DFT results

ZrGeO4 (I41/a), +1.5% biaxial strain in the (001) plane
functional: PBEsol
remark: without LO-TO splitting
top optical phonon: 742 cm⁻¹
experimental value: unstrained ZrGeO4 (I41/a): highest zone-centre phonon = 802 cm⁻¹ (powder, Raman spectroscopy)